First-principles data

At the LDA level, CuAl2-type Zr₂Rh shows a near-Fermi-level density of states (DOS, window half-width ≈ 0.4 eV) of 1.268 states/eV per atom. According to PBE, B_Si (next to 4 Si) in ordered Si₀.₅Ge₀.₅ (R3m) (1 out of 16) has a cell length a of 3.916 Å, a unit-cell parameter c of 38.57 Å, a ⟨d⟩ from the doped site to its 4 NNs of 2.128 Å and a relative variation of the volume per atom of -2.818 %. At the PBEsol level, the (112̄0) surface plane of InGaMgO₄ (R3m) (thickness t = 5.0 Å) shows an E_vac − E_CBM of 4.19 eV. At the MACE-MPA-0 (machine-learned potential) level, Sn₂HfGeN₄ (Cm) shows a bulk elastic modulus of 67 GPa. At the PET-OMat-S (machine-learned potential) level, B1 MgS shows a volume of 17.8 Å^3/atom. Experimentally, it has a volume of 17.61 Å³/atom (diffraction). According to LDA, a sheet of In2SeS (P-3m1) (3 layers) has a conduction-band effective mass of 0.15 m_e. At the HSE06@PBE level, the (100) surface plane of InAl₂PAs₂ (I4̄m2) (thickness t = 10.1 Å) shows an ionisation energy of 5.52 eV. According to PBEsol, CsCl-type TaMo has a near-Fermi-level density of states (DOS, window half-width ≈ 0.4 eV) of 0.678 states/eV per atom. At the WC level, the (001) surface plane of fcc Ag (thickness t = 12.2 Å) (remark: doubtful: it includes the strain energy of another functional's geometry) shows a surface energy per unit area of 1.09 J m⁻². When Ag (Fm-3m) is measured, the mean surface energy is 1.14 J/m². According to PBE, the (100) surface plane of ordered TiSi₀.₅Ge₀.₅ (C2/m) (thickness t = 4.3 Å) has a near-Fermi-level density of states (DOS, window half-width ≈ 0.2 eV) of 0.534 states/eV per atom. At the MACE-MPA-0+D3(BJ) (machine-learned potential) level, a 2D slab of Bi₅SbSeTe₈ (Cm) (number of layers: 2) shows a cleavage energy Ecl of 0.47 J m⁻². At the PBE level, LiAgO (I4/mmm) shows a C44 of 15.75 GPa, a polycrystalline Poisson's ratio ν (Hill average) of 0.337, a polycrystalline longitudinal sound velocity of 4.253 km s⁻¹, a transverse sound velocity vt of the polycrystalline aggregate of 2.110 km s⁻¹ and a Debye temperature from elastic constants of 294.8 K. At the r2SCAN level, CoPd2Ni (Pmm2) shows a net magnetic moment μ of 0.86 μB per atom. According to PBEsol, Sb_Te in cinnabar CdTe (P3₁21) (1 out of 12) has a cell length a of 4.550 Å, a unit-cell parameter c of 10.12 Å, a ⟨d⟩ from the doped site to its 4 NNs of 2.751 Å and a relative variation of the volume per atom of -0.244 %. At the PW91 level, the (111) surface plane of L12 MnPt₃ (Pm3̄m) (thickness t = 4.5 Å) (remark: doubtful: it includes the strain energy of another functional's geometry) shows a surface energy per unit area of 1.74 J m⁻². At the r2SCAN level, the (101̄0) surface plane of TiSi (P6₃/mmc) (thickness t = 8.9 Å) shows a WF of 4.35 eV. At the SevenNet-0 (machine-learned potential) level, YSi₂TaO₈ (I4̄) shows a C44 of 63.69 GPa, a largest normal-mode wavenumber at the simulation cell's Brillouin-zone center of 839.1 cm⁻¹, a polycrystalline Poisson's ratio ν (Hill average) of 0.309, a polycrystalline longitudinal sound velocity of 6.994 km s⁻¹, a transverse sound velocity vt of the polycrystalline aggregate of 3.678 km s⁻¹ and a Debye temperature from elastic constants of 564.3 K. At the r2SCAN level, BaN₂ (C2/c) shows a near-Fermi-level density of states (DOS, window half-width ≈ 0.4 eV) of 0.508 states/eV per atom. At the optB88-vdW level, Sn2PtS4Se2 (C2/m) (remark: doubtful: it includes the strain energy of another functional's geometry) shows a formation enthalpy of -0.43 eV atom⁻¹. At the PBE0+D3(BJ)-ATM level, VHfZrNbO₈ (I4̄) shows a net magnetic moment μ of 0.17 μB per atom. According to PBE, the (110) surface plane of galena (PbS) (thickness t = 8.5 Å) has an E_vac − E_CBM of 3.25 eV. Experimentally, PbS (Fm-3m) has an electron affinity of 4.6 eV (300 K). At the PBEsol level, the (11-20) surface of CuPt-ordered Ga2AsSb (R3m) (4.2 Å film) shows a surface energy per unit area of 0.48 J m⁻². According to PBEsol, Ge_Si (site 2 of 2) in TaTi₃Si₄ (Pmmm) (1 out of 16) has a substitution energy of 0.28 eV. According to PBEsol+SOC, TlInTe₅ (I4̄) (remark: doubtful: it includes the strain energy of another functional's geometry) has a formation enthalpy of -0.10 eV atom⁻¹. According to PBE, Ga_Ge (site 2 of 4) in Ge₃C (P4̄m2) (4.17% Ga-doped) has a near-Fermi-level density of states (DOS, window half-width ≈ 0.4 eV) of 0.107 states/eV per atom. According to PBE, tetragonal WSi₂ (I4/mmm) ((001) biaxial strain, ε∥ = +2%) has a near-Fermi-level density of states (DOS, window half-width ≈ 0.4 eV) of 0.134 states/eV per atom. According to PBE+D4, a 2D slab of delta-GaSe (P6₃mc) (number of layers: 2) has a cleavage energy Ecl of 0.35 J m⁻². According to PBEsol, PbGe₂Si₃C₆ (P31m) has a volume of 11.9 Å^3/atom. At the r2SCAN level, the (112̄0) surface plane of ordered Mg₀.₂Zn₀.₈S₀.₈Se₀.₂ (R3m) (thickness t = 7.7 Å) shows a surface energy per unit area of 0.51 J m⁻². According to r2SCAN, the (001) surface of rock-salt YSe (Fm-3m) (11.4 Å film) (remark: doubtful: it includes the strain energy of another functional's geometry) has a surface energy per unit area of 0.43 J m⁻². At the rev-vdW-DF2 level, vanadium on the W site in ordered W₀.₅Mo₀.₅SeTe (P6̄m2) (1 out of 4) shows a substitution energy of -0.50 eV. According to r2SCAN, the (110) surface of FeCoNi2 (Pmmm) (4.0 Å film) (remark: doubtful: it includes the strain energy of another functional's geometry) has a surface energy per unit area of 2.25 J m⁻².